We ran PBE on Ca₂TiPtO₆ (No. 12) (remark: doubtful: it includes the strain energy of another functional's geometry) and found that its E_f is -2.3 eV atom⁻¹.
We ran MACE-MPA-0+D3(BJ) (machine-learned potential) on gold monobromide (No. 138) and found that its volume per atom is 27 A^3/atom. When it is measured, the volume is 28.02 Å³/atom (diffraction).
When PtFeNi₆ (No. 225) (under biaxial strain of -0.75% in the (001) plane) is calculated with PBEsol, the mean density of states in a window of roughly ±0.2 eV centred on E_F is 1.140 states/eV per atom, the spin polarization near the Fermi level is -67.89 %, the highest spin moment of any atom is 2.960 Bohr magnetons, the strain energy per atom is 1.243 meV atom⁻¹ and the average in-plane normal stress (+ tensile, − compressive) is -2.312 GPa.
We ran PET-OMat-S (machine-learned potential) on hcp La (P63/mmc) and found that its elastic stiffness coefficient c44 is 7.16 GPa, its Poisson's ratio from the Hill-averaged bulk and shear moduli is 0.347, its polycrystalline longitudinal elastic wave velocity v_l is 2.263 km/s, its v_t (polycrystal) is 1.095 km/s and its Θ_D (elastic) is 109.3 K. In the lab, La (A3 (hexagonal), P63/mmc) shows a Poisson's ratio of 0.288. In the lab, La (double hcp (α), P63/mmc) shows a Debye temperature of 142 K (0 K). In the lab, La (α, P63/mmc) shows a longitudinal speed of sound of 2770 m/s, or 2.77 km/s and a transverse speed of sound of 1540 m/s.
We ran PBE on Sn₂SSe (No. 166) and found that its volume per atom is 26 A^3/atom.
When FeNi5 (P-3m1) (-2.4% uniaxial strain along [0001]) is calculated with PBE, the mean density of states in a window of roughly ±0.2 eV centred on E_F is 1.377 states/eV per atom, the spin polarization near the Fermi level is -74.88 %, the highest spin moment of any atom is 2.515 Bohr magnetons, the strain energy per atom is 6.629 meV atom⁻¹ and the stress along the uniaxial loading direction (positive for tension) is -7.936 GPa.
When Hf₃ZrSe₃STe₄ (No. 8) (+1.6% uniaxial strain parallel to [010]) is calculated with PBE+D3(BJ), the maximum first-shell bond length around sulfur is 2.558 Å and the mean transverse normal strain is -0.315 %.
We ran r²SCAN on a sheet of Al4TeSeS2 (remark: doubtful) and found that its conduction-band effective mass is 0.46 mₑ.
We ran rev-vdW-DF2 on GeSSe (P3m1) and found that its modulus of rigidity (Hill average) is 15.24 GPa, its Young's modulus (Voigt–Reuss–Hill average) is 39.99 GPa, its elastic stiffness coefficient c11 is 88.88 GPa, its elastic stiffness coefficient c12 is 43.71 GPa, its elastic stiffness coefficient c13 is 21.25 GPa and its elastic stiffness coefficient c33 is 30.13 GPa.
When ScAlN2 (P4/mmm) (+0.8% biaxial strain in the (100) plane) is calculated with PET-OMAD-S+D3(BJ) (machine-learned potential), the volume per atom is 10 A^3/atom.
When Ca₂TiSnO₆ (No. 87) (in the Sr₂TiSnO₆ lattice) is calculated with PBEsol, the avg. NN distance r_NN is 2.086 Å and the mean distance between the calcium site and the 12 closest atoms is 2.824 Å.
We ran PBEsol on LiC (No. 71) (+3% (010) biaxial strain, out-of-plane dimension fixed) and found that its direction-averaged hole mass m_h (harmonic mean) is 1.774 mₑ, its strain energy per atom is 5.303 meV atom⁻¹ and its average in-plane normal stress (+ tensile, − compressive) is 2.599 GPa.
We ran PBE on MnFePdNi (No. 47) and found that its volume per atom is 13 A^3/atom.
When a two-dimensional crystal of germanium monoselenide (uniaxially strained by +6% along a shortest lattice vector, transverse dimensions unchanged) is calculated with LDA, the computed energy band gap is 0.8 eV.
When SnGe₂N₄ (No. 74) (under biaxial strain of -2% in the (001) plane) is calculated with PBEsol (remark: doubtful), the direction-averaged hole mass m_h (harmonic mean) is 1.161 mₑ.
When Ge₄S₇Se (No. 160) is calculated with PET-OMAD-S (machine-learned potential), the modulus of rigidity (Hill average) is 36.53 GPa, the Young's modulus (Voigt–Reuss–Hill average) is 89.89 GPa, the elastic stiffness coefficient c11 is 110.0 GPa, the elastic stiffness coefficient c12 is 30.62 GPa, the elastic stiffness coefficient c13 is 24.31 GPa and the elastic stiffness coefficient c33 is 121.5 GPa.